Calculated properties

r2SCAN+rVV10 gives MnCl$_2$·H$_2$O (Pnma, no. 62) a formation energy of -1.39 eV/atom. Experimentally, MnCl2·H2O (Pnma) has a formation enthalpy of -789.6 kJ/mol for MnH2Cl2O (298 K, quoted from the National Bureau of Standards tables).

r2SCAN meta-GGA gives TlPbLaSe$_6$ (I4cm, no. 108) a formation energy of -0.88 eV/atom.

DFT (PBEsol) gives CuReO4 (I-4) a formation energy of -1.32 eV/atom.

DFT (PBE) predicts that AcGe2 (P6/mmm) has a formation energy of -0.61 eV/atom.

r2SCAN meta-GGA gives GeTa$_2$Te$_4$ (Cmce, no. 64) a formation energy of -0.42 eV/atom.

r2SCAN meta-GGA gives antifluorite dicopper sulfide (non-spin-polarized) a formation energy of -0.12 eV/atom. In the lab, Cu2S (orthorhombic) shows a formation enthalpy of -79.5 kJ/mol (298 K).

r2SCAN+rVV10 predicts that Pb2MnNbO6 (Cm) has a formation energy of -2.11 eV/atom.

r2SCAN meta-GGA gives ZnBe$_2$N$_2$ (I4/mmm, no. 139) a formation energy of -0.80 eV/atom.

r2SCAN meta-GGA predicts that YGaO$_3$ (P6$_3$/mmc, no. 194) has a formation energy of -2.98 eV/atom.

r2SCAN meta-GGA predicts that Na$_2$PdGeO$_4$ (P4/nmm, no. 129) (non-spin-polarized) has a formation energy of -1.49 eV/atom.

r2SCAN meta-GGA predicts that manganese monoboride (Cmcm, no. 63) has a formation energy of -0.46 eV/atom. Measurements on MnB (orthorhombic, Pnma) find a formation enthalpy of -75.3 kJ/mol (298.15 K).

r2SCAN meta-GGA gives Y3Fe7Ni2 (R-3m) a formation energy of -0.05 eV/atom.

r2SCAN meta-GGA gives Th$_2$NiBi$_2$F$_2$ (P-4m2, no. 115) a formation energy of -1.83 eV/atom.

r2SCAN meta-GGA predicts that NaIn$_2$PS$_2$ (I-4m2, no. 119) has a formation energy of -0.82 eV/atom.

r2SCAN+U gives Cs4NiO5 (P-1) a formation energy of -1.21 eV/atom.

r2SCAN meta-GGA predicts that ZrVB4 (Cmmm) (no spin) has a formation energy of -0.83 eV/atom.